Computed values

With HSE06@PBE, we obtain for a neutral vacant oxygen site (3-fold site) in tetragonal HfSnSiGeO8 (space group I-4m2) (24-atom supercell) a calculated largest gap near EF of 2.123 eV and a calculated ε(lowest unoccupied) − ε(highest occupied) of 2.123 eV.
With PBE, we obtain for a neutral vacant oxygen site (site 4 of 8) in monoclinic SnGeSi6O16 (space group C2) (24-atom supercell) a calculated largest gap near EF of 4.647 eV and a calculated ε(lowest unoccupied) − ε(highest occupied) of 4.647 eV.
Calculations on neutral interstitial cadmium in zinc blende CdSe (space group F-43m) (32-atom supercell) with HSE06@PBE yield a calculated largest gap near EF of 0.912 eV and a calculated ε(lowest unoccupied) − ε(highest occupied) of 0.797 eV. Experiment gives undoped CdSe (sphalerite, F-43m) a band gap of 1.7 eV (300 K, direct).
With PBEsol, we obtain for an isolated sheet of BP a calculated largest gap near EF of 0.871 eV and a calculated ε(lowest unoccupied) − ε(highest occupied) of 0.871 eV.
With RPBE, we obtain for a substitutional lithium impurity at the zinc site (site 2 of 3) in trigonal ordered Cd0.25Zn0.75O (space group P3m1) (1 out of 12) a calculated largest gap near EF of 0.832 eV and a calculated ε(lowest unoccupied) − ε(highest occupied) of 0.000 eV. Measurements on Cd0.25Zn0.75O (alloy, P63mc) find a band gap of 2.46 eV (film, near-band-edge luminescence).
With LDA, we obtain for willemite-II Si3N4 (space group I-43d) a calculated largest gap near EF of 3.903 eV and a calculated ε(lowest unoccupied) − ε(highest occupied) of 3.903 eV. When Si3N4 (amorphous) is measured, the band gap is 5.0 eV (approximate value).
Calculations on a neutral aluminum antisite on the indium site in hexagonal In2GaAlO6 (space group P-6m2) (30-atom supercell) with LDA yield a calculated largest gap near EF of 1.718 eV and a calculated ε(lowest unoccupied) − ε(highest occupied) of 1.718 eV.
Calculations on a neutral vacant tin site (site 1 of 2) in orthorhombic ordered Sn0.75Ge0.25O2 (space group Cmmm) (24-atom supercell) with PBEsol yield a calculated largest gap near EF of 1.060 eV and a calculated ε(lowest unoccupied) − ε(highest occupied) of 0.000 eV.